| formula | symmetry | system | theory | remark | volume per atom [Å^3/atom] | lab value |
|---|---|---|---|---|---|---|
| WRe3Se2Te6 | P3m1 | - | rev-vdW-DF2 | - | 24.3 | - |
| copper | - | - | SCAN | - | 11.4 | volume = 11.79 Å³/atom (293 K, diffraction) |
| SnSiC2 | I-42d, No. 122 | - | PBE | - | 13.1 | - |
| CuPt-type InGaP2 | - | +1% biaxial strain in the (0001) plane | PBE | - | 24.0 | - |
| Ta3NbSi4C8 | I-4m2, No. 119 | - | PET-OMAD-S (machine-learned potential) | - | 12.2 | - |
| Zn6S3SeTe2 | P3m1, No. 156 | +1.6% biaxial strain in the (0001) plane | MACE-MPA-0+D3(BJ) (machine-learned potential) | - | 23.3 | - |
| PbTe | Fm-3m | at 4 GPa | WC | - | 31.5 | PbTe (Fm-3m) at ambient pressure: volume = 33.61 Å³/atom (298 K, diffraction) |
| Ag3BrI2 | P-3m1, No. 164 | - | PBE | - | 27.9 | - |
| Co3NiSi8 | Pm-3m | at 16 GPa | GFN1-xTB (tight binding) | - | 12.7 | - |
| Ga3AlP2As2 | Amm2, No. 38 | +2.4% uniaxial strain along [010] | PBE | - | 22.5 | - |
| GeSi4C4Sn | P3m1, No. 156 | - | GFN1-xTB (tight binding) | - | 13.4 | - |
| tetragonal zirconia | - | at 2.5 GPa | rigid-ion Morse (force field) | doubtful: this method may have relaxed the cell to another structure than the given one | 10.9 | ZrO2 (P42/nmc) at ambient pressure: volume = 11.16 Å³/atom (diffraction) |
| Cu2ZnSnS4 | I-4 | +3% uniaxial strain along [100] | PET-OMAD-S+D3(BJ) (machine-learned potential) | - | 18.9 | unstrained Cu2ZnSnS4 (I-4): volume = 20.02 Å³/atom (293 K, diffraction) |
| palmierite-type strontium orthovanadate | - | - | r²SCAN | - | 14.1 | volume = 14.10 Å³/atom (diffraction) |
| ZrSiTe | P4/nmm | - | PET-MAD-S 1.6 (machine-learned potential) | doubtful: it relaxed to a cell whose proportions differ from the given one's by over 8% | 23.2 | volume = 21.66 Å³/atom (295 K, diffraction) |
| CuFeVO4 | C2221, No. 20 | - | PBE+U | - | 11.4 | - |